Simulation summary

According to r2SCAN+rVV10, Cs2AgGaBr4Cl2 (space group I4/mmm) has a compression modulus of 30 GPa.
At the r2SCAN meta-GGA level, CoZn2Al6 (space group I4/mmm, no. 139) shows a net magnetization of 0.00 μB per atom.
At the r2SCAN+U level, LiCuO2 (space group R-3m, no. 166) shows a V/N of 8.6 Å3/atom.
According to Boltzmann equation in PET-MAD, on a structure that the potential relaxed and DFT didn't, Ca3Mg2P2S2 (space group R-3m, no. 166) (temperature: 300, grain: 20) has an average lattice thermal conductivity at 300 K for a grain size of 20 nm (BTE, machine-learning potential) of 3.61 W m⁻¹ K⁻¹.
According to r2SCAN meta-GGA, Ni5Si3 (space group Amm2, no. 38) has a shear elastic modulus of 68 GPa and a Young's modulus E of 181 GPa. Measurements on Ni5Si3 (phase not stated) find a Young's modulus of 176.58 GPa.
At the r2SCAN, Reuss's bound at 300 K level, TbB3O6 (terbium metaborate) (space group Pbcn, no. 60) shows a bulk modulus in the Reuss approximation at T = 300 K from the r2SCAN meta-GGA of 124.0 GPa.
According to r2SCAN+rVV10, the (01-15) facet of 3R-molybdenum ditelluride (remark: may be polar) has a surface energy of 0.81 J/m².
At the r2SCANh level, LaSbS3 (space group P2_1/m, no. 11) shows a calculated E_g^dir of 2.58 eV, a calculated E_g^SOC of 2.49 eV, a density of 4.78 g/cm³ and an energy relative to competing phases of 37 meV atom⁻¹.
According to HSE06 with spin-orbit coupling, GeSbSe (space group P-3m1) has an energy gap E_g from HSE06 with spin-orbit interaction of 0.00 eV, an E_inv (HSE06, negative for inverted bands) of -0.96 eV and a topological energy gap from the HSE06 hybrid functional of 0.00 eV.
According to r2SCAN meta-GGA, Be2GeO4 (space group Pnma, no. 62) has a density of 3.95 g/cm³, an energy relative to competing phases of 82 meV atom⁻¹ and a cohesive energy of 5.67 eV per atom. In experiments on Be2GeO4 (R-3), the density is 3.868 g/cm³.
According to r2SCAN meta-GGA, the (110) surface of Fe2TaGa (space group Fm-3m) has a work function of 4.72 eV.
At the r2SCAN+rVV10 level, Al2SiAs2Se2 (space group P-42m, no. 111) shows a calculated bandgap energy of 0.96 eV.
According to r2SCAN+rVV10, the (01-12) facet of Sc2Cd2O (space group P-3m1, no. 164) has a surface energy of 1.17 J/m².
At the r2SCAN meta-GGA level, KZnGa3P4 (space group P3m1, no. 156) shows a formation energy of -0.51 eV per atom.
According to r2SCAN meta-GGA, YCo2B2 (space group I4/mmm, no. 139) has a V/N of 11.8 Å3/atom. As measured, it has a volume of 11.84 Å³/atom (diffraction).
At the r2SCAN meta-GGA level, Zr3TiBe2B6 (space group P6/mmm, no. 191) shows a shear elastic modulus of 205 GPa and a Young's modulus E of 462 GPa.